Crystal, Symmetry, Method, Result, measured
monoclinic CsBiGeS4, "P21/c, No. 14", r²SCAN+rVV10, ∂Eg/∂p -103 meV/GPa; theoretical V(dE_g/dV) 2.13 eV; theoretical volume deformation potential of the minimum direct band gap 1.67 eV; B 20.6 GPa, -
orthorhombic NiCr2O4, "Ima2, No. 46", r²SCAN+U, ∂Eg/∂p -4.2 meV/GPa; theoretical V(dE_g/dV) 0.79 eV; theoretical volume deformation potential of the minimum direct band gap 0.67 eV; fractional change in magnetic moment per fractional change in volume 0.22; B 189 GPa, "NiCr2O4 (I41/amd): bulk modulus 183 GPa (powder, 300 K, synchrotron XRD in helium-loaded diamond-anvil cell)"
monoclinic Gd2Si2O7, "P21/c, No. 14", DFT-r2SCAN, ∂Eg/∂p 29.2 meV/GPa; theoretical V(dE_g/dV) -3.20 eV; theoretical volume deformation potential of the minimum direct band gap -3.20 eV; fractional change in magnetic moment per fractional change in volume 0.01; B 109 GPa, -
rhombohedral CaMnO2, "R-3m, No. 166", r²SCAN+U, ∂Eg/∂p 25.8 meV/GPa; theoretical V(dE_g/dV) -3.52 eV; theoretical volume deformation potential of the minimum direct band gap -3.43 eV; fractional change in magnetic moment per fractional change in volume 0.08; B 136 GPa, -
tetragonal Ca2CuFeO3S, "P4/nmm, No. 129", DFT-r2SCAN, ∂Eg/∂p 45.8 meV/GPa; theoretical V(dE_g/dV) -4.95 eV; theoretical volume deformation potential of the minimum direct band gap -4.95 eV; fractional change in magnetic moment per fractional change in volume 0.19; B 108 GPa, -
cubic CO2, "Pa-3, No. 205", r²SCAN+rVV10, ∂Eg/∂p 104 meV/GPa; theoretical V(dE_g/dV) -1.32 eV; theoretical volume deformation potential of the minimum direct band gap -1.32 eV; B 12.7 GPa, "bulk modulus 6 GPa (I, high-pressure phase, zero-pressure value)"
triclinic Mn2F7, "P-1, No. 2", r²SCAN+U+rVV10, ∂Eg/∂p -20.9 meV/GPa; theoretical V(dE_g/dV) 0.42 eV; theoretical volume deformation potential of the minimum direct band gap 0.28 eV; fractional change in magnetic moment per fractional change in volume 0.03; B 20.0 GPa, -
tetragonal Al2BiP, "I-42d, No. 122", r²SCAN+rVV10, ∂Eg/∂p -18.5 meV/GPa; theoretical V(dE_g/dV) 1.23 eV; theoretical volume deformation potential of the minimum direct band gap 1.23 eV; B 66.3 GPa, -
ZnFeO(BO3), Pmc21, r²SCAN+U, ∂Eg/∂p 4.4 meV/GPa; theoretical V(dE_g/dV) -0.73 eV; theoretical volume deformation potential of the minimum direct band gap -0.54 eV; fractional change in magnetic moment per fractional change in volume 0.08; B 167 GPa, -
monoclinic Cu2C5NH4SCl, "Pc, No. 7", DFT-r2SCAN, ∂Eg/∂p 8.2 meV/GPa; theoretical V(dE_g/dV) -0.19 eV; theoretical volume deformation potential of the minimum direct band gap 0.55 eV; B 22.6 GPa, -
rhombohedral RbIO3, "R3m, No. 160", DFT-r2SCAN, ∂Eg/∂p -142 meV/GPa; theoretical V(dE_g/dV) 3.69 eV; theoretical volume deformation potential of the minimum direct band gap 3.69 eV; B 26.1 GPa, -
monoclinic BaScBS4, "P21/m, No. 11", DFT-r2SCAN, ∂Eg/∂p -3.3 meV/GPa; theoretical V(dE_g/dV) 0.17 eV; theoretical volume deformation potential of the minimum direct band gap -0.66 eV; B 50.6 GPa, -
hexagonal YGaO3, "P63cm, No. 185", DFT-r2SCAN, ∂Eg/∂p 34.6 meV/GPa; theoretical V(dE_g/dV) -5.89 eV; theoretical volume deformation potential of the minimum direct band gap -6.17 eV; B 171 GPa, -
monoclinic Sr2BiAuO6, "C2/m, No. 12", DFT-r2SCAN, ∂Eg/∂p 46.6 meV/GPa; theoretical V(dE_g/dV) -4.55 eV; theoretical volume deformation potential of the minimum direct band gap -3.51 eV; B 97.7 GPa, -
monoclinic SrMoF7, "P21, No. 4", r²SCAN+U, ∂Eg/∂p 2.7 meV/GPa; theoretical V(dE_g/dV) -0.16 eV; theoretical volume deformation potential of the minimum direct band gap -0.04 eV; fractional change in magnetic moment per fractional change in volume 0.05; B 58.6 GPa, -
monoclinic Rb2TeSe4, "C2/m, No. 12", r²SCAN+rVV10, ∂Eg/∂p -77.2 meV/GPa; theoretical V(dE_g/dV) 1.56 eV; theoretical volume deformation potential of the minimum direct band gap 1.09 eV; B 20.2 GPa, -